Experiment gives ScRu (Pm-3m) a volume of 16.43 Å³/atom (diffraction). When B2 ScRu (space group No. 221) is calculated with r²SCAN, the average volume per atom is 16.3 Å³/atom.
When cubic MgCu$_{2}$Zn (space group No. 225) is calculated with r2SCAN, Reuss's bound at 300 K, the r2SCAN Reuss-averaged bulk modulus at 300 K is 93.4 GPa.
We ran r²SCAN on the (100) surface of Tb2MnVO8 (space group I-4m2) (remark: 4f levels left out) and found that its E$_{vac}$ − E$_{VBM}$ is 6.23 eV.
When NaAcS2 (space group R-3m) is calculated with r2SCAN+rVV10, the average volume per atom is 26.9 Å³/atom.
We ran r2SCAN+rVV10 on tetragonal In$_{2}$SbP (space group No. 122) and found that its maximum directional lattice thermal conductivity at 300 K from the Boltzmann transport equation with r2SCAN is 13.57 W/m-K.
Experiment gives InBr (Cmcm) a formation enthalpy of -175.3 kJ/mol, or -0.9084 eV/atom (298 K). When InBr (space group Cmcm) is calculated with r²SCAN, the enthalpy of formation is -0.77 eV atom⁻¹.
When orthorhombic Y$_{2}$CrO$_{5}$ (space group No. 62) is calculated with r²SCAN, the enthalpy of formation is -3.26 eV atom⁻¹.
When monoclinic Cs$_{3}$SnPTe$_{2}$ (space group No. 14) is calculated with HSE06, the computed E$_{g}$^dir is 2.27 eV and the computed band gap with SOC is 2.15 eV.
We ran r²SCAN on a monoclinic NbP$_{2}$(10$\bar{1}$) slab (space group No. 12) and found that its work function φ is 5.32 eV.
We ran r²SCAN on the (01-12) surface of Sc2Ru3In (space group P-3m1) and found that its surface energy is 1.65 J/m².
When orthorhombic TaV$_{3}$B$_{6}$ (space group No. 38) is calculated with r²SCAN, the magnetic moment is 0.00 μB/atom.
When an orthorhombic KBa$_{3}$O$_{2}$(011) slab (space group No. 59) is calculated with r²SCAN, the surface energy is 0.22 J/m².
We ran r2SCAN+rVV10 on Ca3PbTe4 (space group Pmmm) and found that its average volume per atom is 32.7 Å³/atom.
We ran r2SCAN+rVV10 on monoclinic Ba$_{3}$LaZr$_{2}$Ti$_{2}$N$_{8}$ (space group No. 12) and found that its magnetic moment is 0.00 μB/atom.
When cubic Li$_{3}$Zn (space group No. 221) is calculated with r²SCAN, the average volume per atom is 16.6 Å³/atom.
When a tetragonal CaRh$_{2}$Si$_{2}$(103) slab (space group No. 139) is calculated with PBEsol, the work function φ is 4.04 eV.